Calculated properties

ordered Hf0.5Zr0.5S2 [I-4m2]
functional: GW (G0W0@PBE)
calculated smallest direct gap: 1.353 eV

BaMgF2Cl2 [R-3m]
functional: PBE
calculated smallest direct gap: 2.621 eV

ordered W0.5Mo0.5SSe, free-standing 2D crystal
functional: LDA
calculated smallest direct gap: 1.764 eV

aluminium nitride [P63/mmc]
functional: GW (G0W0@PBE)
calculated smallest direct gap: 3.860 eV
measured: AlN (F-43m): smallest direct gap 5.93 eV (film, spectroscopic ellipsometry)

ordered Hf0.5Zr0.5SiO4 [I-4], lattice fixed to that of HfZrTi2O8
functional: PBEsol
calculated smallest direct gap: 3.940 eV

Zn2InGaO5 [P63/mmc], -1.5% biaxial strain in the (0001) plane
functional: PBEsol
calculated smallest direct gap: 1.179 eV
measured: unstrained Zn2InGaO5 (P63/mmc): band gap 3.16 eV (powder, diffuse reflectance)

HfF2I2 [Cmmm], at 1.5 gigapascals
functional: vdW-DF-C09
calculated smallest direct gap: 1.375 eV

zinc thioindate [P63mc], uniaxially strained by -1% along [1-100]
functional: HSE06+D3(BJ)-ATM
calculated smallest direct gap: 1.014 eV
measured: unstrained ZnIn2S4 (hexagonal, P63mc): band gap 2.5 eV (powder, 300 K, UV-Vis diffuse reflectance)

sphalerite (zinc monosulfide)
functional: GW (G0W0@LDA)
calculated smallest direct gap: 3.188 eV
measured: band gap 3.54 eV (β, 300 K)

ordered Hf0.75Zr0.25O2 [Amm2], (001)-plane biaxial strain: +0.8%
functional: HSE06@PBE
calculated smallest direct gap: 6.379 eV

ordered Sc0.5Al0.5N [Cm]
functional: r2SCAN
calculated smallest direct gap: 3.071 eV

SnSi3C4 [P-43m], -1% uniaxial strain along [111]
functional: PBEsol
calculated smallest direct gap: 1.717 eV

rhombohedral barium metatitanate, (0001)-plane biaxial strain: -1.5%
functional: PBE0
calculated smallest direct gap: 4.590 eV
measured: unstrained BaTiO3 (P4mm): smallest direct gap 3.05 eV (298 K, optical absorption)

ordered Sb0.5P0.5AsAl [Cm]
functional: PBE+D4
remark: doubtful: the gap is so narrow that the bands may be crossed or inverted
calculated smallest direct gap: 1.093 eV

rhombohedral double perovskite TaBiBa2O6, (0001)-plane biaxial strain: +1.6%, cell clamped out of plane
functional: PBE
calculated smallest direct gap: 2.576 eV
measured: TaBiBa2O6 (R-3): band gap 3.2 eV (film, 40 nm, optical absorption)

BiSeCl [Pnma], +3.38% shear strain between [010] and [001]
functional: PBE+D3(BJ)
calculated smallest direct gap: 1.701 eV

lutetium sesquioxide [R-3c]
functional: HSE06@PBE
calculated smallest direct gap: 6.180 eV
measured: Lu2O3 (Ia-3): band gap 5.5 eV

Al2PAs [P3m1], on the lattice of Ga2PAs
functional: HSE06
calculated smallest direct gap: 2.623 eV

ordered GeS0.25Se0.5Te0.25 [Pm], (001)-plane biaxial strain: +2%
functional: LDA
calculated smallest direct gap: 0.697 eV

Ge5Si [I-4m2]
functional: PBE
remark: doubtful: the gap is so narrow that the bands may be crossed or inverted
calculated smallest direct gap: 0.136 eV

ordered Ba0.75Ca0.25F2 [Pm-3m]
functional: PBE
calculated smallest direct gap: 6.107 eV

wurtzite-derived magnesium germanium nitride
functional: PBEsol
calculated smallest direct gap: 2.586 eV
measured: MgGeN2 (Pna21): band gap 4.28 eV (film, optical transmittance)

HfTiO4 [I-4m2]
functional: GW (G0W0@PBE)
calculated smallest direct gap: 4.265 eV

Ge2SiN4 [Imma]
functional: PBE0@PBE
calculated smallest direct gap: 4.336 eV